Calculated properties

r²SCANh gives K15N16O16BrF32 (space group P1) a computed VBM–CBM gap of 3.35 eV.
r²SCAN+U predicts that Ti24Ta2O53 (space group C2) has a net spin moment of 0.00 μB per atom.
r²SCAN gives Sm2Pt2In (space group P4/mbm) a bulk modulus B0 of 102 GPa.
r²SCAN predicts that gamma-InSe has an optical dielectric constant calculated with r2SCAN of 6.71. Experiment gives it an electronic permittivity of 7 (layered, along c, reflectivity).
r²SCAN predicts that MgIrSn (space group Fddd) has a net spin moment of 0.00 μB per atom.
r²SCAN+rVV10 gives Cd4SiTe6 (space group Cc) a shear modulus μ of 17 GPa and a modulus of elasticity of 43 GPa.
r²SCAN predicts that X2 phase Y2SiO5 has a formation energy per atom of -3.66 eV per atom. As measured, it has a formation enthalpy of -2868 kJ/mol, or -3.716 eV/atom (high-temperature drop solution calorimetry).
r²SCAN+rVV10 predicts that the (21-31) surface of α-Hg (space group R-3m) (remark: perhaps lowered by a distortion) has a surface energy of 0.50 J m-2.